First-principles data

Crystal; Symmetry; System; Functional; Remark; Result; experiment
La4Gd12Al16O47; Pm; -; r2SCAN meta-GGA; the magnetic order is undecided; maximum local moment m_max 6.87 μB; -
Ra2Hf2Si3O12; P2_13; non-spin-polarized; r2SCAN meta-GGA; -; formation enthalpy -3.38 eV/atom; -
Zr2VW2ReO16; P1; -; G0W0 with spin-orbit coupling; -; calculated bandgap energy 4.03 eV; -
CsGaSb4Si2Se12; I-42d; -; r2SCAN+rVV10; -; magnetic moment per atom 0.00 Bohr magnetons per atom; -
Lu2Mg2Si2Te; R-3m; -; r2SCAN+rVV10; -; "D_calc 5.86 g/cm3; energy above the convex hull of competing phases 78 meV per atom; cohesive energy of the solid 4.31 eV/atom"; -
Ni3CdB2; P6_222; -; r2SCAN meta-GGA; -; magnetic moment per atom 0.00 Bohr magnetons per atom; -
Ni16Ag3Cd3As7; R3m; -; r2SCAN meta-GGA; -; volume 13.0 Å3/atom; -
Co4NbTe4; I4/m; -; r2SCAN meta-GGA; -; formation enthalpy -0.16 eV/atom; -
Fe2BeAl3; Fd-3m; -; r2SCAN meta-GGA; -; "D_calc 4.45 g/cm3; energy above the convex hull of competing phases 42 meV per atom; cohesive energy of the solid 4.19 eV/atom; density of states at the Fermi level 0.48 per eV per atom"; -
PtS-type platinum monoxide; -; -; r2SCAN meta-GGA; -; volume 12.9 Å3/atom; volume = 12.34 Å³/atom (diffraction)
NaZr3O2N2; R-3m; -; GGA-PBEsol; -; formation enthalpy -2.28 eV/atom; -
Ti2Zn2N; P-3m1; -; r2SCAN meta-GGA; -; "rigidity modulus 92 GPa; Young's modulus of elasticity 226 GPa"; -
BeAl2SnN4; Pmn21; species: H2; r2SCAN meta-GGA; -; "energy liberated on incorporation of H2 1.23 eV per molecule; first-step H2 uptake by mass 0.42 %"; -
MgPt3; Pm-3m; compare: mixture; PBEsol against the same mixture; -; ΔE vs. competing-phase mixture (PBEsol) -45 meV per atom; -
Gd2V2O2Se3; P3m1; -; r2SCAN meta-GGA; -; formation enthalpy -2.32 eV/atom; -
Ca13Al14; C2/m; -; r2SCAN meta-GGA; -; formation enthalpy -0.30 eV/atom; -
Mg2SeS; P4/mmm; -; r2SCAN+rVV10; -; volume 18.9 Å3/atom; -
LuCuS2; P3m1; -; HSE06 with spin-orbit coupling; -; "Eg,dir − Eg (HSE06+SOC) 0.68 eV; HSE06 band gap reduction due to spin-orbit coupling 0.02 eV"; -
CaTaN2; Pnma; -; r2SCAN meta-GGA; -; formation enthalpy -1.39 eV/atom; CaTaN2 (R-3m): formation enthalpy = -643.7 kJ/mol (powder, high-temperature oxide melt drop solution calorimetry)
AlB12C6N10; Amm2; -; r2SCAN meta-GGA; -; B0 116 GPa; -
CsInB2N2; P-6m2; -; r2SCAN+rVV10; the magnetic order is undecided; magnetic moment per atom 0.00 Bohr magnetons per atom; -
TlAgW2O8; P2/c; -; HSE06 hybrid DFT; -; calculated bandgap energy 3.04 eV; -
Sc5Ta2N5; I4/mmm; compare: mixture; RPBE; -; Eg (RPBE) 0.00 eV; -
CaThGeTe; P4/mmm; -; r2SCAN+rVV10; -; B0 65 GPa; -
Ca33Mn4GeO38; R3; -; r2SCANh; -; calculated bandgap energy 3.43 eV; -
CaLa5Si12ON21; P1; -; an estimate of Ce³⁺'s light (r2SCAN+U ΔSCF and a learned potential's force constants); -; "estimated Ce³⁺ Stokes shift 0.39 eV; predicted full width at half maximum of each of the two Ce³⁺ emission sub-bands at 300 K 266 meV"; -
Na2SiH6; P4_2/mnm; -; r2SCAN meta-GGA; -; volume 10.9 Å3/atom; -
CuScTi2S6; Cm; -; r2SCAN meta-GGA; -; formation enthalpy -1.48 eV/atom; -
ZrPtGe(10-10) surface; P-6m2; -; r2SCAN meta-GGA; -; γ_surf 1.27 J/m^2; -
MgAl6TcSi16O40(O2)4; P1; -; HSE06 hybrid DFT; -; calculated bandgap energy 2.98 eV; -
bismuth diselenide(10-10) surface; P-3m1; -; r2SCAN+rVV10; -; γ_surf 0.20 J/m^2; -
Ga8SbAs7; F-43m; -; r2SCAN meta-GGA; -; B0 69 GPa; -